First-principles data

HSE06 predicts that Al3GaTi2O10 (aluminum gallium titanium oxide) [Cm, No. 8] (remark: doubtful: it includes the strain energy of another functional's geometry) has an energy of mixing from Al2TiO5 and Ga2TiO5 in the Cmcm structure of 4.768 meV/atom.
MACE-MPA-0 (machine-learned potential) gives a two-dimensional (2D) nanosheet of ZrSnS2Se2 [C2/m, No. 12] (1 monolayer) (remark: doubtful: it includes the strain energy of another functional's geometry) a formation energy of -0.85 eV/atom.
HISS predicts that YRhPt2 intermetallic [P4/mmm, No. 123] has a density of states within about 0.4 eV of the Fermi level of 0.640 states/eV per atom.
HSE06 gives Hf2Ni2AlSb (hafnium nickel aluminum antimonide) [I-42d, No. 122] a formation energy of -0.74 eV/atom.
rev-vdW-DF2 predicts that Hf4AuC2S [P-6m2, No. 187] has a density of states within about 0.4 eV of the Fermi level of 0.430 states/eV per atom.
PET-OMat-S (machine-learned potential) predicts that the Pb_Na defect in RbNaS (rubidium sodium sulfide) [P4/nmm, No. 129] (1 in every 8 substituted) has a substitution energy of 2.34 eV.
HSE06 gives the Zr_Sc defect (next to 10 In and 2 Sc) in Sc3In7 intermetallic [P-1, No. 2] (1 in every 9 substituted) a density of states within about 0.4 eV of the Fermi level of 0.404 states/eV per atom.
PBEsol predicts that D019 Fe3Ge [P6_3/mmc, No. 194] has a density of states within about 0.4 eV of the Fermi level of 0.861 states/eV per atom, a spin polarisation near the Fermi level of -22.10 % and a largest spin moment on one atom of 2.109 μB. As measured, it has an ordered moment of 2 μB (hexagonal kagome, Mn3Sn type, for Fe).